{"compound": "AgMg2InS4", "space_group": "Cm", "method": "r²SCAN+rVV10", "ΔE_f [eV atom⁻¹]": -1.07}
{"compound": "cubic perovskite strontium molybdate(IV)", "method": "r2SCAN", "ΔE_f [eV atom⁻¹]": -2.64, "lab value": "formation enthalpy -295.6 kcal/mol (298 K)"}
{"compound": "Sc2ZrC2", "space_group": "No. 166", "method": "r2SCAN", "ΔE_f [eV atom⁻¹]": -0.74}
{"compound": "TbVO3", "space_group": "No. 62", "method": "r²SCAN+U", "ΔE_f [eV atom⁻¹]": -3.31}
{"compound": "AlTe", "space_group": "P63/mmc", "method": "HSE06+D3", "ΔE_f [eV atom⁻¹]": -0.39}
{"compound": "Ba3Ti3O8", "space_group": "No. 12", "method": "r2SCAN", "ΔE_f [eV atom⁻¹]": -3.24}
{"compound": "VSe5", "space_group": "No. 63", "method": "r²SCAN+rVV10", "ΔE_f [eV atom⁻¹]": -0.42}
{"compound": "CaZr(AsO4)2", "space_group": "No. 119", "method": "r2SCAN", "ΔE_f [eV atom⁻¹]": -2.38}
{"compound": "Cu2ZrTe3", "space_group": "No. 12", "method": "rev-vdW-DF2", "ΔE_f [eV atom⁻¹]": -0.50}
{"compound": "FeSi-type rhenium monosilicide", "method": "r2SCAN", "ΔE_f [eV atom⁻¹]": -0.29, "lab value": "formation enthalpy -10.2 kcal/mol (cubic)"}
{"compound": "Sc3MgN", "space_group": "No. 221", "method": "r2SCAN", "ΔE_f [eV atom⁻¹]": -0.90}
{"compound": "bismuth ruthenate pyrochlore", "method": "PBEsol", "ΔE_f [eV atom⁻¹]": -1.19}
{"compound": "Hf2NbIn", "space_group": "No. 225", "method": "r2SCAN", "ΔE_f [eV atom⁻¹]": -0.09}
{"compound": "PbPtTe", "space_group": "No. 198", "method": "r²SCAN+rVV10", "ΔE_f [eV atom⁻¹]": -0.42}
{"compound": "LaYIn6", "space_group": "P4/mmm", "method": "r2SCAN", "ΔE_f [eV atom⁻¹]": -0.56}
{"compound": "K2Al2Sb2O7", "space_group": "No. 164", "method": "r²SCAN0", "ΔE_f [eV atom⁻¹]": -2.35}
{"compound": "Ni2B (dinickel boride)", "space_group": "No. 140", "method": "r2SCAN", "ΔE_f [eV atom⁻¹]": -0.29, "lab value": "formation enthalpy -63.8 kJ/mol, or -0.22 eV/atom (tetragonal, 298 K)"}
{"compound": "tetragonal barium peroxide", "method": "r²SCANh", "ΔE_f [eV atom⁻¹]": -2.08, "lab value": "formation enthalpy -629.7 kJ/mol (298 K)"}
{"compound": "BeZnSi2P4", "space_group": "No. 82", "method": "r2SCAN", "ΔE_f [eV atom⁻¹]": -0.42}
{"compound": "zeta-dimanganese nitride", "method": "r2SCAN", "ΔE_f [eV atom⁻¹]": -0.46}
{"compound": "Na4Sn2Bi5", "space_group": "No. 10", "method": "r²SCAN+rVV10", "ΔE_f [eV atom⁻¹]": -0.24}
{"compound": "Na3GeTe3", "space_group": "No. 14", "method": "HSE06", "ΔE_f [eV atom⁻¹]": -0.76}
{"compound": "Ho2RuIr3", "space_group": "No. 194", "method": "r2SCAN", "ΔE_f [eV atom⁻¹]": -0.81}
{"compound": "D022 VAl3", "space_group": "I4/mmm", "method": "r2SCAN", "ΔE_f [eV atom⁻¹]": -0.34, "lab value": "formation enthalpy -111 kJ/mol (at 298 K, by calorimetry)"}
{"compound": "W5N6", "space_group": "No. 193", "method": "r2SCAN", "ΔE_f [eV atom⁻¹]": -0.51}
{"compound": "Hg3WO6", "space_group": "No. 2", "method": "r²SCAN+rVV10", "ΔE_f [eV atom⁻¹]": -1.18}
{"compound": "Hf2ReAg", "space_group": "No. 123", "method": "r²SCAN+rVV10", "ΔE_f [eV atom⁻¹]": -0.25}
{"compound": "langasite-type lanthanum gallogermanate", "method": "r2SCAN", "ΔE_f [eV atom⁻¹]": -2.64}
{"compound": "WAs14O24", "space_group": "No. 1", "method": "r²SCANh", "ΔE_f [eV atom⁻¹]": -1.27}
{"compound": "Li2CdGeS4", "space_group": "No. 31", "method": "HSE06", "ΔE_f [eV atom⁻¹]": -0.97}
{"compound": "Ba4SiBr4", "space_group": "No. 12", "method": "HSE06", "ΔE_f [eV atom⁻¹]": -1.79}
{"compound": "OsSbTe", "space_group": "No. 14", "method": "r²SCAN+rVV10", "ΔE_f [eV atom⁻¹]": -0.14}